compound & symmetry & system & theory & remark & result & experiment \\
\hline
LaOS & Cmce & - & r²SCAN & - & magnetic moment per atom 0.00 μB/atom & - \\
ZrSi & F-43m & - & r2SCAN+rVV10 & - & magnetic moment per atom 0.00 μB/atom & - \\
V3Mn15Fe3Si7 & R3 & - & r²SCAN & - & V/N 11.1 Å³/atom & - \\
B2AsP & Pmn21 & - & a model fitted to full electron-phonon transport (PBEsol, on bands fitted to HSE06's) & - & n-type PF_max (averaged over directions, model fitted to full electron-phonon matrix elements) 170 μW/(cm K²) & - \\
A-type La2O3 & - & - & r²SCAN & without LO-TO splitting & ω_max(Γ) 441 1/cm & highest zone-centre phonon 408 cm⁻¹ (single crystal, Raman spectroscopy) \\
Rb2TlGaTe4 & I-42m & temperature: 300 & r²SCAN & - & κ_L along the highest-κ direction at 300 K (r2SCAN, BTE) 1.31 W/mK; isotopically pure average lattice thermal conductivity at 300 K (r2SCAN, BTE) 0.79 W/mK; fractional four-phonon contribution to the inverse lifetime of heat-carrying phonons at 300 K from Boltzmann transport theory at the r2SCAN level 12.0 %; phonon MFP at 50% of cumulative κ_L at 300 K from the Boltzmann transport equation with r2SCAN 16.1 nm; κ_lat along the a axis at 300 K from the phonon Boltzmann equation in r2SCAN 0.52 W/mK; r2SCAN lattice thermal conductivity κ_L in the b direction at 300 K from the phonon Boltzmann equation 0.52 W/mK & - \\
LiY2Mg2AlB12 & Pmm2 & - & r²SCAN & - & shear modulus μ 145 GPa; Young modulus 336 GPa & - \\
ScCo2Si2 & I4/mmm & (001) surface, no spin & GGA-PBEsol & - & vacuum work function 3.34 eV & - \\
SnB12Cl12 & Cm & - & r²SCAN & - & ΔH_f -0.84 eV/atom & - \\
In4BiTe2 & I4_1/amd & (211)-oriented surface & r2SCAN+rVV10 & - & specific surface energy 0.36 J/m^2 & - \\
NaSi3As3 & Cmc2_1 & - & r2SCAN+rVV10 & - & ΔH_f -0.25 eV/atom & - \\
SrSb2Te8Se2 & C222_1 & - & HSEsol & - & ΔH_f -0.28 eV/atom & - \\
Ca2AlSiAs & P6_3/mmc & - & HSE & - & ΔH_f -0.73 eV/atom & - \\
GaGe2 & I41/amd & (101) surface & r²SCAN & - & specific surface energy 0.74 J/m^2 & - \\
CuAu2TaTe4 & P-42m & - & HSE & - & calculated smallest valence-to-conduction band separation at the same k-point 1.95 eV; density 7.94 g/cc; energy relative to the most stable decomposition products -3 meV atom⁻¹ & - \\
Tm3Ag3Sb4 & I-43d & carriers: holes & PBEsol, with HSE06's band energies & - & μ_h (best axis, full matrix elements) 24 cm²/Vs; weighted hole mobility μ(m*_DOS/m_e)^(3/2) 180 cm²/Vs; momentum scattering time of holes 10 fs; thermopower magnitude at a hole density of 10¹⁸ cm⁻³ from the same model 620 μV/K; acoustic-phonon contribution to the hole resistivity, to the nearest 5% 10 %; density of states effective mass m*_d of holes from HSE06 bands 3.84 mₑ & - \\